CoAuC2Se2 (Pc) (-1.5% biaxial strain in the (001) plane) was studied in GGA-PBE, where its mean atomic volume equals 13.4 Å^3/atom. Ni4SiGe3 (Pmn21) (+3% uniaxial strain along [001]) was studied in r²SCAN, where its mean atomic volume equals 13.1 Å^3/atom. Within PET-OMAD-S+D3(BJ) (machine-learned potential), tetragonal Y₈O₈STe₃ (P4/mmm) (at p = 4 GPa) is found to have a mean atomic volume of 16.6 Å^3/atom. rhombohedral PbCaF₄ (R3̄m) was studied in PBE+D3(BJ), where its mean atomic volume equals 15.8 Å^3/atom. Within GGA-PBEsol, monoclinic MgCd₂CoO₄ (Cm) (uniaxial strain ε = -4.5% along [001]) is found to have a mean atomic volume of 13.6 Å^3/atom. orthorhombic Ni₂GaSb (Pmn2₁) was studied in GGA-PBEsol, where its mean atomic volume equals 14.7 Å^3/atom. monoclinic aluminum chloride (C2/m) (uniaxial strain ε = +1% along [010]) was studied in PET-OMAD-S+D3(BJ) (machine-learned potential), where its mean atomic volume equals 21.2 Å^3/atom. Experimentally, unstrained AlCl3 (C2/m) has a volume of 22.09 Å³/atom (diffraction). Within LDA, tellurium-I (uniaxial strain ε = -3% along [11̄00]) is found to have a mean atomic volume of 31.7 Å^3/atom. Experimentally, unstrained Te (P3121) has a volume of 33.99 Å³/atom (diffraction). Within PET-OMat-S (machine-learned potential), Cu3Au-type HfRh₃ is found to have a mean atomic volume of 15.3 Å^3/atom. As measured, it has a volume of 14.96 Å³/atom (diffraction). Within PET-OMAD-S (machine-learned potential), SeMoO6 (P6/mmm) is found to have a mean atomic volume of 13.6 Å^3/atom. tetragonal Mn₂FeNi (P4/mmm) was studied in GGA-PBE, where its mean atomic volume equals 11.9 Å^3/atom. orthorhombic GaAl₄P₅ (Imm2) (at p = 0.5 GPa) was studied in GGA-PBE, where its mean atomic volume equals 20.8 Å^3/atom. hexagonal CaGa₂ (P6₃/mmc) (under biaxial strain of +1% in the (0001) plane) was studied in PET-OMat-S (machine-learned potential), where its mean atomic volume equals 21.8 Å^3/atom. Zr5SiN8 (F-43m) was studied in GGA-PBE, where its mean atomic volume equals 12.8 Å^3/atom. α-vanadium pentoxide (Pmmn) (under biaxial strain of -1.2% in the (001) plane) was studied in MACE-MPA-0+D3(BJ) (machine-learned potential), where its mean atomic volume equals 13.0 Å^3/atom. Experiment gives unstrained V2O5 (Pmmn) a volume of 12.80 Å³/atom (292 K, diffraction). Within GGA-PBEsol, monoclinic Zn₁₀SSe₈Te (Cm) (under biaxial strain of -3% in the (001) plane) is found to have a mean atomic volume of 21.8 Å^3/atom. tetragonal Ga₂AlSbAs₂ (I4̄m2) was studied in LDA, where its mean atomic volume equals 24.3 Å^3/atom. AgIn (C2/m) was studied in GGA-PBEsol, where its mean atomic volume equals 20.1 Å^3/atom. Within PET-MAD-S 1.6+D3(BJ) (machine-learned potential), rhombohedral Ga₇P₃Sb₄ (R3m) is found to have a mean atomic volume of 24.7 Å^3/atom. cubic Ba₂SnTiO₆ (Fm3̄m) was studied in GGA-PBEsol, where its mean atomic volume equals 13.4 Å^3/atom. orthorhombic W₂MoO₉ (Cmmm) was studied in GGA-PBEsol, where its mean atomic volume equals 15.1 Å^3/atom. Within PET-MAD-S 1.6 (machine-learned potential), Ag2CdTl (Pmm2) (-3% uniaxial strain along [100]) is found to have a mean atomic volume of 20.4 Å^3/atom. CsCl-type cesium bromide (under biaxial strain of -1.2% in the (110) plane) was studied in GGA-PBEsol, where its mean atomic volume equals 37.7 Å^3/atom. Within PET-OMat-S (machine-learned potential), trigonal Ge₆O (P3̄1m) (at p = 10 GPa) is found to have a mean atomic volume of 15.9 Å^3/atom.